Crystal, Space group, Method, Result, lab value
ErBiO₃, "R3c, No. 161", r2SCANh, electronic contribution to the dielectric constant 4.57; lowest optical phonon frequency at Γ 75 1/cm; max. Gamma-point phonon frequency (incl. LO/TO splitting) 645 1/cm, -
orthorhombic calcium stannate, -, r2SCANh, electronic contribution to the dielectric constant 3.75; lowest optical phonon frequency at Γ 105 1/cm; max. Gamma-point phonon frequency (incl. LO/TO splitting) 746 1/cm, -
ZrSnF₆, "P2/c, No. 13", PBE0, electronic contribution to the dielectric constant 2.70; lowest optical phonon frequency at Γ 54 1/cm; max. Gamma-point phonon frequency (incl. LO/TO splitting) 591 1/cm, -
CsTiVF₆, "Imma, No. 74", "HSE06, on the structure from r2SCAN+U", electronic contribution to the dielectric constant 2.34, -
Al₂SbP, "I4̄2d, No. 122", HSEsol, electronic contribution to the dielectric constant 8.95; lowest optical phonon frequency at Γ 88 1/cm; max. Gamma-point phonon frequency (incl. LO/TO splitting) 460 1/cm, -
fresnoite-type Ba₂VSi₂O₈, -, "HSE06, on the structure from r2SCAN+U", electronic contribution to the dielectric constant 3.03, -
ferroelectric lithium niobate, "R3c, No. 161", r2SCANh, electronic contribution to the dielectric constant 4.63; lowest optical phonon frequency at Γ 159 1/cm; max. Gamma-point phonon frequency (incl. LO/TO splitting) 907 1/cm, "electronic permittivity 4.5 (single crystal, at 1060 nm, square of refractive index at 1.06 um)"
wolframite indium niobate, -, r2SCANh, electronic contribution to the dielectric constant 4.58; lowest optical phonon frequency at Γ 121 1/cm; max. Gamma-point phonon frequency (incl. LO/TO splitting) 841 1/cm, -
In₂MoO₆, "P321, No. 150", r2SCANh, electronic contribution to the dielectric constant 5.18; lowest optical phonon frequency at Γ 51 1/cm; max. Gamma-point phonon frequency (incl. LO/TO splitting) 821 1/cm, -
Pb3CrO6, Cmc21, r2SCAN, electronic contribution to the dielectric constant 5.31; lowest optical phonon frequency at Γ 35 1/cm; max. Gamma-point phonon frequency (incl. LO/TO splitting) 960 1/cm; average frequency ω_avg of the polar lattice vibrations 79 1/cm, -
monoclinic cadmium orthotellurate, -, HSE06, electronic contribution to the dielectric constant 4.13; lowest optical phonon frequency at Γ 60 1/cm; max. Gamma-point phonon frequency (incl. LO/TO splitting) 745 1/cm, -
HfZr3O8, I-42m, PBE0, electronic contribution to the dielectric constant 4.64; lowest optical phonon frequency at Γ 72 1/cm; max. Gamma-point phonon frequency (incl. LO/TO splitting) 751 1/cm, -
K3Ta3O6(BO3)2, P-62m, r2SCANh, electronic contribution to the dielectric constant 3.70; lowest optical phonon frequency at Γ 53 1/cm; max. Gamma-point phonon frequency (incl. LO/TO splitting) 1435 1/cm, -
Gd₂MoO₆, "C2/c, No. 15", "HSE06, on the structure from r2SCAN", electronic contribution to the dielectric constant 4.21, -
MgCd₂Se₂S, "Cmc2₁, No. 36", r2SCAN, electronic contribution to the dielectric constant 5.26; lowest optical phonon frequency at Γ 41 1/cm; max. Gamma-point phonon frequency (incl. LO/TO splitting) 364 1/cm, -
LiGdMo2O8, I-4, "HSE06, on the structure from r2SCAN+U", electronic contribution to the dielectric constant 3.91, -
sodium hexahydroxyplatinate, "P3̄, No. 147", r2SCAN, electronic contribution to the dielectric constant 3.02, -
Sb₂TeS₂, "R3m, No. 160", r2SCAN, electronic contribution to the dielectric constant 20.58, -
LiNbO3-type zinc metastannate, -, r2SCAN, electronic contribution to the dielectric constant 4.32; lowest optical phonon frequency at Γ 110 1/cm; max. Gamma-point phonon frequency (incl. LO/TO splitting) 705 1/cm; average frequency ω_avg of the polar lattice vibrations 194 1/cm, -
Ba₂HfO₄, "I4/mmm, No. 139", r2SCAN, electronic contribution to the dielectric constant 4.07; lowest optical phonon frequency at Γ 86 1/cm; max. Gamma-point phonon frequency (incl. LO/TO splitting) 640 1/cm; average frequency ω_avg of the polar lattice vibrations 138 1/cm; smallest eigenvalue of the total (electronic + ionic) static dielectric tensor 18.6, -
ZrMoO₅, "C2/c, No. 15", r2SCANh, electronic contribution to the dielectric constant 3.57; lowest optical phonon frequency at Γ 48 1/cm; max. Gamma-point phonon frequency (incl. LO/TO splitting) 995 1/cm, -
Ruddlesden–Popper Sr3Ti2O7, I4/mmm, PBE0, electronic contribution to the dielectric constant 4.43; lowest optical phonon frequency at Γ 83 1/cm; max. Gamma-point phonon frequency (incl. LO/TO splitting) 752 1/cm, "electronic permittivity 4.7 (powder, infrared reflectivity fit)"
spinel MgIn2O4, Fd-3m, r2SCAN, electronic contribution to the dielectric constant 3.67; minimum optical vibrational frequency 86 1/cm; max. Gamma-point phonon frequency (incl. LO/TO splitting) 617 1/cm; 1/ε_∞ − 1/ε_0 0.160, -
Na₂FeAlSi₄O₁₂, "C2, No. 5", "HSE06, on the structure from r2SCAN+U", electronic contribution to the dielectric constant 2.93, -